We ran PBEsol on ordered CaCuP0.5As0.5 in P-6m2 (+0.8% axial strain in the [1-100] direction) and found that its lowest optical phonon at the zone centre (negative if imaginary) is 91.24 cm⁻¹. When cubic Si3N4 (+0.8% axial strain in the [001] direction) is calculated with PBEsol, the lowest optical phonon at the zone centre (negative if imaginary) is 306.4 cm⁻¹, the mean lattice thermal conductivity at 300 K is 113.9 W/(m K), the lattice thermal conductivity across the c axis at 300 K is 114.5 W/(m K), the lattice thermal conductivity along the c axis at 300 K is 112.8 W/(m K) and the mean lattice thermal conductivity at 300 K with a single isotope of each element is 117.2 W/(m K). In the lab, unstrained Si3N4 (P63/m) shows a thermal conductivity of 69 W/(m K) (in the basal plane, 300 K). In the lab, unstrained Si3N4 (phase not stated) shows a thermal conductivity of 19 W/(m K) (293 K, crystalline). In the lab, unstrained Si3N4 (β, P63/m) shows a thermal conductivity of 180 W/(m K) (along c, from thermal diffusivity). We ran MACE-MPA-0 (machine-learned potential) on TaRu2Al in I-4m2 and found that its volume is 14.9 Å³ per atom. We ran vdW-DF3-opt2 on the Pd-Ag compound Pd3Ag in I4/mmm and found that its volume is 15.4 Å³ per atom. We ran MACE-MPA-0 (machine-learned potential) on Li3POSe3 in Cm (remark: without LO-TO splitting) and found that its highest zone-center phonon frequency is 878 cm⁻¹. We ran PBEsol on TaNb2Mo5 in I4/mmm and found that its density of states within about 0.2 eV of the Fermi level is 0.507 states/eV per atom, its shear modulus (Hill average) is 101.9 GPa, its Young's modulus (Hill average) is 268.8 GPa, its elastic constant C11 is 436.4 GPa, its elastic constant C12 is 150.9 GPa and its elastic constant C13 is 151.5 GPa. When the La-Rh-Au compound La2RhAu in R3m is calculated with PET-MAD-S 1.6 (machine-learned potential), the formation energy is -0.79 eV per atom. When ordered TiSSe0.5Te0.5 in P3m1 is calculated with rVV10, the lowest optical phonon at the zone centre (negative if imaginary) is 26.40 cm⁻¹. When K5PS in P4/mmm is calculated with r2SCAN, the calculated band gap is 1.03 eV. When the Ni-Co compound NiCo in Pm-3m is calculated with GW (G0W0 from PBEsol), the density of states within about 0.2 eV of the Fermi level is 2.086 states/eV per atom and the spin polarisation near the Fermi level is -82.21 %. We ran r²SCAN+SOC on Pr2CuNi3B4 in C222 and found that its density of states within about 0.2 eV of the Fermi level is 0.729 states/eV per atom, its largest spin moment on one atom is 1.943 μB and its largest orbital moment on one atom, in size is 0.434 μB. When the beryllium cadmium zinc sulfide Be2CdZn2S5 in R3m (under biaxial strain of +3% in the (11-20) plane, other dimensions fixed) is calculated with PBEsol, the lowest optical phonon at the zone centre (negative if imaginary) is 44.93 cm⁻¹.